crystal & symmetry & system & method & remark & ω$_{max}$(Γ) [cm-1] & experiment \\
\hline
Pb$_3$Sb & Pm & - & PET-OMAD-S (machine-learned potential) & without LO-TO splitting & 74 & - \\
As$_3$N$_5$ & Imm2 & - & PET-OMat-S (machine-learned potential) & without LO-TO splitting & 918 & - \\
B2 RhAl & Pm-3m & - & RPBE & without LO-TO splitting & 270 & - \\
RuWC2 & P3m1 & - & GGA-PBE & without LO-TO splitting & 707 & - \\
AlInAsSb & Pmm2 & in the unit cell of AlInPSb & MACE-MPA-0 (machine-learned potential) & without LO-TO splitting & 336 & - \\
TaAs & P-6m2 & - & PET-MAD-S 1.6 (machine-learned potential) & without LO-TO splitting & 253 & TaAs (I41md): highest zone-centre phonon = 261 cm⁻¹ (at room temperature, by polarised Raman scattering, on a single crystal) \\
quartz-type GeO$_2$ & - & -0.75% uniaxial deformation along [1-100] & GGA-PBEsol & without LO-TO splitting & 902 & unstrained GeO2 (P3121): highest zone-centre phonon = 960 cm⁻¹ (Raman) \\
LiScSTe & Pmm2 & -3% biaxial strain in (001), no Poisson relaxation & GGA-PBEsol & without LO-TO splitting & 455 & - \\
Cd4SeTe3 & P3m1 & +2% biaxial strain in the (0001) plane, other dimensions held & MACE-MPA-0 (machine-learned potential) & without LO-TO splitting & 166 & - \\
Pb$_5$Bi & R32 & - & SevenNet-l3i5 (machine-learned potential) & without LO-TO splitting & 45 & - \\
AgAlTe2 & I-42d & +2.25% biaxial strain in the (001) plane, other dimensions held & GGA-PBE & without LO-TO splitting & 286 & - \\
NiAs-type NiTe & - & +0.5% biaxial strain parallel to (0001) & MACE-MPA-0 (machine-learned potential) & without LO-TO splitting & 197 & - \\